Simulation summary

Calculations on ordered In$_{0.125}$Ga$_{0.375}$Al$_{0.5}$Sb in R3m, rhombohedral with AM05 (remark: doubtful: the gap is so narrow that the bands may be crossed or inverted) yield a calculated band gap of 0.13 eV. With PBEsol, we obtain for GaAl2As3 in Immm a bulk modulus of 86 GPa. Calculations on Mg$_{2}$AsN$_{3}$ in Cmc2$_{1}$, orthorhombic with vdW-DF3-opt1 yield a volume per atom of 12.2 Å3/atom. With MACE-MPA-0 (machine-learned potential), we obtain for Hf4MoPd in P4/mmm a volume per atom of 19.7 Å3/atom. Calculations on spinel zinc orthostannate in Fd$\bar{3}$m, cubic with r²SCAN yield a mass per unit volume of 6.458 g/cm^3, an average nearest-neighbor distance of 2.011 angstrom, an a of 8.639 angstrom and an average of the 4 shortest interatomic distances from the Sn site of 1.974 angstrom. Experiment gives Zn2SnO4 (Fd-3m) a density of 6.393 g/cm³ (spinel, X-ray density) and a = 8.665 Å (spinel). With r²SCAN, we obtain for BaPdSnSi$_{2}$ in I4mm, tetragonal a DOS within ~0.2 eV of E$_{F}$ of 0.353 states/eV per atom, an intraband plasma frequency ω$_{p}$ (isotropic average) of 5.114 eV, a Drude plasma frequency for light polarized in the basal plane of 5.633 eV, a bare c-axis plasma frequency ω$_{p}$,c of 3.874 eV, a bulk resistivity × MFP, directional mean of 16.18 10⁻¹⁶ Ω m² and a basal-plane resistivity scaling figure of merit (ρ$_{0λ}$) of 13.73 10⁻¹⁶ Ω m². With HSE06, we obtain for VMnGa in I4mm, tetragonal (uniaxial ε_[001] = +1.5%, ε$_{⊥}$ = 0) a DOS within ~0.2 eV of E$_{F}$ of 0.554 states/eV per atom, a Fermi-surface average of v$_{F}$ of 4.231 10⁵ m/s, a strain energy of 2.364 meV per atom and a uniaxial stress (+ tensile, − compressive) of 3.732 GPa. With PBEsol+D3(BJ), we obtain for ordered ZnS$_{0.25}$Se$_{0.25}$Te$_{0.5}$ in P3m1, trigonal a lowest Γ-point phonon frequency excluding acoustic modes (imaginary reported as negative) of 29.13 cm^-1. With LAK, we obtain for PbCd$_{3}$S$_{4}$ in I$\bar{4}$2m, tetragonal a calculated band gap of 2.05 eV. With PET-OMat-S+D3(BJ) (machine-learned potential), we obtain for Pt$_{3}$HgO$_{6}$ in Cmmm, orthorhombic a VRH shear modulus G of 66.10 GPa, a Hill Young's modulus E$_{H}$ of 178.2 GPa, a Poisson's ratio (Hill) of 0.348, a polycrystalline longitudinal elastic wave velocity v$_{l}$ of 4.837 km s⁻¹, an isotropic aggregate V$_{S}$ of 2.338 km s⁻¹ and a Debye temperature from elastic constants of 340.7 K. With MS0, we obtain for Ca$_{3}$Hf$_{3}$Sb$_{2}$P$_{4}$ in P$\bar{1}$, triclinic a calculated band gap of 0.00 eV. With PET-MAD-S 1.6 (machine-learned potential), we obtain for α-NaFeO2-type SrHfN$_{2}$ an isotropic average of the lattice thermal conductivity tensor at 300 K of 7.235 W/(m·K), a κ$_{lat}$ ⊥ c at 300 K of 7.893 W/(m·K), a κ$_{ph}$ ∥ c at 300 K of 5.919 W/(m·K) and an isotropic average of the lattice thermal conductivity tensor at 300 K in the absence of isotopic disorder of 7.278 W/(m·K). Calculations on L21 MnFe$_{2}$Si ((110) plane strained biaxially by +1.6%) with PET-OMat-S (machine-learned potential) yield a lowest Γ-point phonon frequency excluding acoustic modes (imaginary reported as negative) of 246.6 cm^-1. Calculations on LuTaN$_{2}$O in Ima2, orthorhombic with r2SCAN-L yield an orientationally averaged effective hole mass (harmonic average) of 1.422 m_e. With LDA, we obtain for Ti$_{3}$Ga in Pm$\bar{3}$n, cubic an E$_{form}$ of -0.38 eV per atom. With rVV10, we obtain for Te$_{2}$Se in P6$_{3}$mc, hexagonal a lowest Γ-point phonon frequency excluding acoustic modes (imaginary reported as negative) of 22.47 cm^-1. Calculations on CoNiO$_{3}$ in R$\bar{3}$, rhombohedral with PBEsol yield a DOS within ~0.2 eV of E$_{F}$ of 0.428 states/eV per atom, a spin polarization ratio near the Fermi energy of 82.21 % and a maximum spin magnetic moment on a single atom of 0.786 Bohr magnetons. With rigid-ion Morse (force field), we obtain for ordered Mg$_{0.8}$Zn$_{0.2}$O in Immm, orthorhombic a lowest Γ-point phonon frequency excluding acoustic modes (imaginary reported as negative) of 158.7 cm^-1. Calculations on c-boron phosphide with Hartree-Fock yield a calculated lowest direct band-gap energy E$_{dir}$ of 10.81 eV. Experiment gives BP (F-43m) a smallest direct gap of 4.25 eV (film, photo- and electroreflectance). With r²SCAN, we obtain for CaMgTl2BrCl5 in P1 a VRH shear modulus G of 13.26 GPa, a Hill Young's modulus E$_{H}$ of 34.97 GPa, a frequency of the highest optical mode at Γ in the computed cell of 280.9 cm^-1, a mixing energy relative to CaMgTl$_{2}$Cl$_{6}$ and CaMgTl$_{2}$Br$_{6}$ in the R$\bar{3}$ structure of -3.122 meV per atom, a Poisson's ratio (Hill) of 0.319 and a polycrystalline longitudinal elastic wave velocity v$_{l}$ of 3.365 km s⁻¹. With r²SCAN, we obtain for Nb2PdSi2 in Immm (-1.5% uniaxial strain along [100]) a maximum first-shell Nb–neighbour separation r$_{max}$ of 3.314 angstrom and a mean transverse strain ε$_{trans}$ of 0.507 %. Calculations on B5PAs2Sb2 in Imm2 with PET-OMat-S (machine-learned potential) yield a lowest Γ-point phonon frequency excluding acoustic modes (imaginary reported as negative) of 108.7 cm^-1, an isotropic average of the lattice thermal conductivity tensor at 300 K of 140.3 W/(m·K) and an isotropic average of the lattice thermal conductivity tensor at 300 K in the absence of isotopic disorder of 162.8 W/(m·K). Calculations on h-MgO in P63/mmc with PBEsol+D3 yield a calculated lowest direct band-gap energy E$_{dir}$ of 3.357 eV. Measurements on MgO (magnesia, Fm-3m) find a band gap of 7.8 eV. Calculations on BaSrPb in F$\bar{4}$3m, cubic with LDA yield a VRH shear modulus G of 11.18 GPa, a Hill Young's modulus E$_{H}$ of 29.24 GPa, a second-order elastic constant C$_{11}$ of 46.06 GPa, a second-order elastic constant C$_{12}$ of 14.90 GPa, a second-order elastic constant C$_{44}$ of 8.94 GPa and a Poisson's ratio (Hill) of 0.307. Calculations on MnSnF$_{6}$ in P$\bar{1}$, triclinic (in the CuSnF$_{6}$ lattice) with HSE06 yield a calculated band gap of 3.81 eV. With PET-MAD-S 1.6 (machine-learned potential), we obtain for TiSi (titanium monosilicide) in P4/mmm, tetragonal (in the TiAl lattice) (remark: without LO-TO splitting) a highest Γ-point phonon frequency of 242 cm^-1. Calculations on YZrIr$_{2}$Al in I$\bar{4}$m2, tetragonal (under uniaxial strain of +2.4% in the [001] direction) with r2SCAN+SOC yield a DOS within ~0.2 eV of E$_{F}$ of 0.609 states/eV per atom and a uniaxial stress (+ tensile, − compressive) of 3.321 GPa. Calculations on RbKCd2Cl4Br2 in I4/mmm with PET-MAD-S 1.6 (machine-learned potential) yield a Debye temperature from elastic constants of 215.0 K. With LDA+U, we obtain for ScCuO$_{2}$ in C2/m, monoclinic a volume per atom of 12.1 Å3/atom. Measurements on ScCuO2 (P63/mmc) find a volume of 12.79 Å³/atom (300 K, diffraction). Calculations on Sn7Si9 in R3m with PBEsol yield a volume per atom of 25.7 Å3/atom. With BEEF-vdW, we obtain for PbAtI in Cm, monoclinic a CBM effective mass of 0.32 m_e. Calculations on Ti$_{2}$MoZr$_{6}$N$_{3}$ in C2/m, monoclinic with r²SCAN yield a volume per atom of 16.9 Å3/atom.